{"formula": "AuLi3Cl4", "sg": "R3m", "xc": "PET-MAD-S 1.6+D3(BJ) (machine-learned potential)", "atomic volume [Å³/atom]": 20.9}
{"formula": "SnGe4SSe4", "sg": "R3m", "xc": "r2SCAN+rVV10", "unit-cell edge length a [Å]": 3.936, "lattice constant c [Å]": 52.07, "density [g cm⁻³]": 5.398, "average nearest-neighbour interatomic distance [Å]": 2.651}
{"formula": "LuNi2 Laves phase", "sg": "Fd-3m", "case": "on the lattice of PuNi2", "xc": "AM05", "magnetization M [Bohr magnetons per atom]": 0.00}
{"formula": "In2PAs", "sg": "P-3m1", "xc": "HSE12s", "computed electronic band gap [eV]": 0.00}
{"formula": "hcp elemental cadmium", "expt.": "band gap 0 eV (a metal, no gap)", "xc": "DFT-PBEsol", "remark": "doubtful: it relaxed to a cell whose proportions differ from the given one's by over 8%", "computed electronic band gap [eV]": 0.00}
{"formula": "Ga2SSe2", "sg": "P-3m1", "xc": "rev-vdW-DF2", "density of states within about 0.2 eV of the Fermi energy [states/eV per atom]": 0.372}
{"formula": "WV3CN2", "sg": "Imm2", "case": "same cell size and shape as Nb3WCN2", "xc": "BEEF-vdW", "density of states within about 0.2 eV of the Fermi energy [states/eV per atom]": 0.792}
{"formula": "pyrochlore bismuth tin oxide", "sg": "Fd-3m", "xc": "r2SCANh", "computed direct band gap [eV]": 4.175}
{"formula": "CuNb2Hf", "sg": "P4/mmm", "case": "same cell size and shape as HfZr2Cu", "xc": "PET-OMat-S (machine-learned potential)", "elastic stiffness constant C11 [GPa]": 134.9, "elastic stiffness constant C12 [GPa]": 56.62, "elastic stiffness constant C13 [GPa]": 100.0, "elastic stiffness constant C33 [GPa]": 102.2, "elastic stiffness constant C44 [GPa]": 59.58}
{"formula": "C14H8Se2", "sg": "P2_1/c", "case": "same cell size and shape as C14H8S2", "xc": "evGW0@r2SCAN", "computed direct band gap [eV]": 4.108}
{"formula": "willemite-II Si3N4", "sg": "I-43d", "case": "+0.5% biaxial strain in the (001) plane", "xc": "DFT-PBEsol", "E_strain [meV/atom]": 0.495, "average in-plane normal stress (+ tensile, − compressive) [GPa]": 1.781}
{"formula": "Al3Ga4N7", "sg": "R3m", "xc": "DFT-r2SCAN", "ΔHf [eV per atom]": -0.71}
{"formula": "Fe4MnV5", "sg": "P4/mmm", "xc": "MACE-MPA-0 (machine-learned potential)", "ΔHf [eV per atom]": -0.17}
{"formula": "AlBN2", "sg": "Pmm2", "case": "at a pressure of 2 GPa", "xc": "r2SCAN+rVV10", "distance from Al to its farthest first-shell neighbor [Å]": 1.807, "volume strain εV [%]": -4.561}
{"formula": "Zn3CoTi4", "sg": "P4/mmm", "xc": "DFT-r2SCAN", "elastic stiffness constant C33 [GPa]": 154.9, "elastic stiffness constant C44 [GPa]": 23.81, "Poisson's ratio (Hill)": 0.391, "longitudinal wave velocity of the polycrystalline aggregate [km s⁻¹]": 5.353, "shear sound speed (polycrystalline) [km s⁻¹]": 2.268, "Debye temperature from elastic constants [K]": 312.4}
{"formula": "Sr2BaO3", "sg": "C2/c", "xc": "optPBE-vdW", "remark": "doubtful: it includes the strain energy of another functional's geometry", "ΔHf [eV per atom]": -2.92}
{"formula": "In4Ga2P3As3", "sg": "P-4m2", "xc": "DFT-HSE06", "computed electronic band gap [eV]": 1.08}
{"formula": "Cu2W3Ta", "sg": "Cmmm", "case": "uniaxially strained by +3% along [010]", "xc": "DFT-r2SCAN", "atomic volume [Å³/atom]": 15.1}
{"formula": "ZrTi2PtSi4", "sg": "Pm", "case": "-0.8% biaxial strain in the (001) plane", "xc": "DFT-r2SCAN", "distance from Ti to its farthest first-shell neighbor [Å]": 2.812, "out-of-plane strain normal to (001) [%]": 1.058}
{"formula": "CaSrPb2Te4", "sg": "P2/m", "xc": "HSE12", "computed direct band gap [eV]": 2.268}
{"formula": "Y4Sb3Bi", "sg": "Pmmm", "xc": "rMS-RPBEl", "density of states within about 0.4 eV of the Fermi energy [states/eV per atom]": 0.137}
{"formula": "rhombohedral elemental sulfur", "sg": "R-3", "case": "(11-20)-plane biaxial strain: -0.75%", "expt.": "unstrained S (α, orthorhombic, Fddd): refractive index 2.0377 (at 589 nm, orthorhombic)", "xc": "GW (G0W0@PBEsol)", "lowest photon energy hν with α ≥ 10 μm⁻¹ [eV]": 4.624, "reflectivity at 589 nm [%]": 16.15, "RI at 589 nm": 2.344, "absorption index k at 589 nm": 0.000, "RI at 193 nm": 2.289, "absorption index k at 193 nm": 1.480}
{"formula": "TiZnH6", "sg": "Fm-3m", "xc": "vdW-DF", "remark": "doubtful: the cell is unstable against strain in DFT", "Voigt–Reuss–Hill shear modulus [GPa]": 19.26, "VRH Young's modulus [GPa]": 50.13, "elastic stiffness constant C11 [GPa]": 84.98, "elastic stiffness constant C12 [GPa]": 20.63, "elastic stiffness constant C44 [GPa]": 13.48, "Poisson's ratio (Hill)": 0.301}
{"formula": "VCr2Mn3", "sg": "P4/mmm", "case": "+3.38% shear strain between [001] and [110]", "xc": "SOGGA", "computed electronic band gap [eV]": 0.00}